Simulation summary

compound; space group; case; theory; remark; result; measured
ZrPtS₄; -; atomically thin sheet; SCAN; -; VBM depth below vacuum 6.4 eV; -
MgCo₆Ge₆; No. 191; -; PBE; -; electronic density of states near the Fermi level (within about 0.4 eV) 0.554 states/eV per atom; -
ordered NiGe₀.₂₅Si₀.₇₅; No. 4; -; PBEsol; -; V/N 12 Å3/atom; -
FeCoF2Cl2; Cmmm; -; LDA; -; V/N 14 Å3/atom; -
ordered CuIn₀.₅Ga₀.₅O₂; No. 164; ε_[0001] = +0.5%, uniaxial; PBEsol; -; average lateral strain -0.197 %; -
rock-salt HfN; Fm-3m; -2% uniaxial strain along [001]; PBE; -; V/N 12 Å3/atom; unstrained HfN (Fm-3m): volume = 11.53 Å³/atom (diffraction)
PrN; Fm-3m; -; PBEsol; -; "unit cell dimension a 4.975 Å; D_calc 8.355 g/cm3; mean nearest-neighbour (NN) spacing 2.488 Å"; a = 5.155 Å (NaCl type), density = 7.49 g/cm³ (cubic, theoretical density)
ZnSiCl₆; No. 147; -; r2SCAN; -; m_e* 1.40 m₀; -
L12 YAl₃; -; -; PET-OMat-S (machine-learned potential); -; "VRH shear modulus G 55.31 GPa; E_Hill 132.1 GPa; c11 146.2 GPa; c12 34.69 GPa; c44 55.01 GPa; ν (Hill average) 0.194"; -
YTaO₄; No. 115; pressurized to 5 GPa; HSE06@PBE; -; computed direct band gap 4.844 eV; YTaO4 (C2/c) at ambient pressure: band gap = 5.0 eV (transmittance)
HfSnS₂Se₂; No. 156; ε_[112̄0] = -1.5%, uniaxial; mBJ; -; computed energy gap 1.3 eV; -
alpha-V₂O₅; -; -; LDA; doubtful: it relaxed to a cell whose proportions differ from the given one's by over 8%; V/N 12 Å3/atom; volume = 12.65 Å³/atom (diffraction)